{"formula": "BiTeF", "sg": "R-3m", "xc": "HSE06", "volume [Å³ per atom]": 26.4}
{"formula": "TaNb5S6", "sg": "P-31m", "xc": "r²SCAN", "volume [Å³ per atom]": 15.5}
{"formula": "PdCo4Pt", "sg": "P2/m", "xc": "r²SCAN+rVV10", "volume [Å³ per atom]": 12.3}
{"formula": "Ba2IrZnN", "sg": "P4/mmm", "xc": "PBEsol", "volume [Å³ per atom]": 24.4}
{"formula": "NbLaBa2O6", "sg": "C2/m", "case": "[100] axis strained uniaxially by -1%", "xc": "PET-MAD-S 1.6 (machine-learned potential)", "volume [Å³ per atom]": 16.1, "observed": "unstrained NbLaBa2O6 (C2/m): volume 16.10 Å³/atom (diffraction)"}
{"formula": "Si5C", "sg": "P-6m2", "xc": "HISS", "volume [Å³ per atom]": 16.4}
{"formula": "ordered Ti0.5Hf0.5", "sg": "Pmma", "xc": "PET-OMat-S (machine-learned potential)", "volume [Å³ per atom]": 19.9}
{"formula": "AlSiS3", "sg": "P-31m", "xc": "HSE06", "volume [Å³ per atom]": 19.2}
{"formula": "SiO2 (silica)", "sg": "C2", "xc": "LDA", "volume [Å³ per atom]": 16.4, "observed": "SiO2 (P3121): volume 12.58 Å³/atom (diffraction)"}
{"formula": "bcc lithium", "xc": "HSE06", "volume [Å³ per atom]": 20.7, "observed": "volume 21.05 Å³/atom (20 K, diffraction)"}
{"formula": "C54 TiGe2", "sg": "Fddd", "case": "-1% biaxial strain in the (001) plane", "xc": "PET-MAD-S 1.6 (machine-learned potential)", "volume [Å³ per atom]": 15.7, "observed": "unstrained TiGe2 (Fddd): volume 15.97 Å³/atom (diffraction)"}
{"formula": "RhRuBa2Ge2", "sg": "P-4m2", "case": "[100] axis strained uniaxially by +1%", "xc": "HSE06", "volume [Å³ per atom]": 29.2}
{"formula": "AlCuTa", "sg": "Imma", "xc": "EAM (force field)", "remark": "doubtful: it relaxed to a cell whose proportions differ from the given one's by over 8%", "volume [Å³ per atom]": 15.2}
{"formula": "GaPO4", "sg": "C2221", "xc": "vdW-DF2", "volume [Å³ per atom]": 14.6, "observed": "volume 13.89 Å³/atom (diffraction)"}
{"formula": "AlGa2Sb3", "sg": "Cmc2_1", "xc": "PBEsol", "volume [Å³ per atom]": 28.7}
{"formula": "ordered Mg0.2Cd0.4Zn0.4S", "sg": "Imm2", "case": "biaxial ε∥ = +1%, (001) plane", "xc": "PBEsol", "volume [Å³ per atom]": 22.1}
{"formula": "LaYSc2Au4Si4", "sg": "C2/m", "xc": "vdW-DF2", "volume [Å³ per atom]": 21.8}
{"formula": "Au2BaSiTe3Se", "sg": "P1", "case": "[100] axis strained uniaxially by -0.8%", "xc": "r²SCAN", "volume [Å³ per atom]": 32.2}
{"formula": "Ba3SiSe4O", "sg": "R3m", "xc": "r²SCAN+D3(BJ)-ATM", "volume [Å³ per atom]": 30.3}
{"formula": "TiHf2S6", "sg": "P-3m1", "case": "biaxial ε∥ = -1%, (0001) plane", "xc": "HSE06+D3", "volume [Å³ per atom]": 21.3}
{"formula": "Mg5OSe4", "sg": "I-4m2", "xc": "LDA", "volume [Å³ per atom]": 21.8}
{"formula": "CaSiTeO6", "sg": "P-6c2", "xc": "r²SCAN+D3(BJ)-ATM", "volume [Å³ per atom]": 11.8}
{"formula": "La2AsSe", "sg": "P4/mmm", "xc": "optPBE-vdW", "volume [Å³ per atom]": 29.3}
{"formula": "NbRu2Zr3N6", "sg": "P3m1", "xc": "r²SCAN", "volume [Å³ per atom]": 11.0}
{"formula": "SnAu2", "sg": "I4/mmm", "xc": "PBEsol", "volume [Å³ per atom]": 19.4}
{"formula": "Bi3PS2", "sg": "Immm", "xc": "HSE06", "volume [Å³ per atom]": 24.9}
{"formula": "ZrSnF6", "sg": "Fm-3m", "xc": "HSE06", "volume [Å³ per atom]": 21.7, "observed": "ZrSnF6 (P2/c): volume 13.83 Å³/atom (295 K, diffraction)"}
{"formula": "Mo2ReSe2Te4", "sg": "P-6m2", "xc": "r²SCAN+rVV10", "volume [Å³ per atom]": 24.9}
{"formula": "CoTi2", "sg": "I4/mmm", "case": "under an applied pressure of 4 GPa", "xc": "PBEsol", "volume [Å³ per atom]": 13.4, "observed": "CoTi2 (Fd-3m) at ambient pressure: volume 12.70 Å³/atom (diffraction)"}
{"formula": "Nb3MoRu2", "sg": "P4/mmm", "xc": "HSE06", "volume [Å³ per atom]": 15.9}
{"formula": "ordered In0.5Al0.5N", "sg": "P3m1", "xc": "OFR2", "volume [Å³ per atom]": 13.0}
{"formula": "AgNiO2", "sg": "C2/m", "xc": "HSE06", "volume [Å³ per atom]": 10.6, "observed": "AgNiO2 (R-3m): volume 11.45 Å³/atom (diffraction)"}